Calculated properties

Q: What does DFT-PBEsol give for Pb2HfSnO6 (P4mm, No. 99)?
A: The density ρ is 9.662 g/cc, the mean nearest-neighbour (NN) spacing is 2.138 Å, the cell parameter a is 4.105 Å, the c-axis lattice parameter is 8.237 Å and the Hf-site bond length averaged over the 6 nearest neighbours is 2.065 Å.

Task: estimate the DFT-r2SCAN result for InNbO4 (P2/c).
Answer: density ρ 6.218 g/cc, mean nearest-neighbour (NN) spacing 1.955 Å, cell parameter a 4.858 Å, unit cell dimension b 5.798 Å, c-axis lattice parameter 5.154 Å and angle between the a and c axes of the conventional cell 91.02 degrees
Experiment gives it a = 4.836, b = 5.771, c = 5.144 Å (powder X-ray diffraction, on the paper's own axes).

Q: What does DFT (LDA) give for Zr2SiN4 (Pm)?
A: The density ρ is 4.442 g/cc, the mean nearest-neighbour (NN) spacing is 1.881 Å, the cell parameter a is 8.154 Å, the unit cell dimension b is 3.274 Å, the c-axis lattice parameter is 8.345 Å and the angle between the a and c axes of the conventional cell is 116.6 degrees.

Q: What does DFT-PBE give for ZrPtGe (F-43m, No. 216)?
A: The density ρ is 9.987 g/cc, the mean nearest-neighbour (NN) spacing is 2.686 Å, the cell parameter a is 6.203 Å and the Zr-site bond length averaged over the 4 nearest neighbours is 2.686 Å.

Task: estimate the DFT-PBE result for MgMnO3 (Pm-3m, No. 221).
Answer: density ρ 4.161 g/cc, mean nearest-neighbour (NN) spacing 2.005 Å, cell parameter a 3.703 Å and Mn-site bond length averaged over the 6 nearest neighbours 1.852 Å

Q: What does DFT-PBE give for WC (P63mc)?
A: The density ρ is 12.83 g/cc, the mean nearest-neighbour (NN) spacing is 1.985 Å, the cell parameter a is 3.124 Å, the c-axis lattice parameter is 5.998 Å and the C-site bond length averaged over the 4 nearest neighbours is 2.048 Å.
Experimentally, WC (hexagonal, P-6m2) has a density of 15.6 g/cm³.

Q: What does DFT-PBEsol give for Hf2CN (R-3m, No. 166)?
A: The density ρ is 13.48 g/cc, the mean nearest-neighbour (NN) spacing is 2.254 Å, the cell parameter a is 3.222 Å, the c-axis lattice parameter is 31.48 Å and the Hf-site bond length averaged over the 6 nearest neighbours is 2.277 Å.

Task: estimate the DFT-PBE result for ZrCSi (Fdd2) (at 1.5 GPa).
Answer: density ρ 5.112 g/cc and mean nearest-neighbour (NN) spacing 2.024 Å

Task: estimate the PBE+D3(BJ) result for B4N3As (Pmm2).
Answer: density ρ 3.058 g/cc, mean nearest-neighbour (NN) spacing 1.530 Å, cell parameter a 2.710 Å, unit cell dimension b 6.636 Å, c-axis lattice parameter 4.837 Å and As-site bond length averaged over the 3 nearest neighbours 1.777 Å

Task: estimate the DFT-PBE result for NiCo3Si4 (R3, No. 146).
Answer: density ρ 6.572 g/cc, mean nearest-neighbour (NN) spacing 2.325 Å, cell parameter a 6.277 Å, c-axis lattice parameter 7.727 Å and Ni-site bond length averaged over the 13 nearest neighbours 2.545 Å

Q: What does DFT-PBE give for Ba2ZrSi2O8 (P4bm, No. 100)?
A: The density ρ is 4.436 g/cc, the mean nearest-neighbour (NN) spacing is 1.836 Å, the cell parameter a is 8.841 Å, the c-axis lattice parameter is 5.267 Å and the average distance from the Zr site to the atoms in its nearest-neighbour shell is 1.861 Å.

Task: estimate the DFT-PBEsol result for BeTi (Pm-3m, No. 221).
Answer: density ρ 3.853 g/cc, mean nearest-neighbour (NN) spacing 2.516 Å, cell parameter a 2.905 Å and Ti-site bond length averaged over the 8 nearest neighbours 2.516 Å
Experiment gives it a = 2.94 Å (B2, CsCl type, metastable phase, approximate stoichiometry).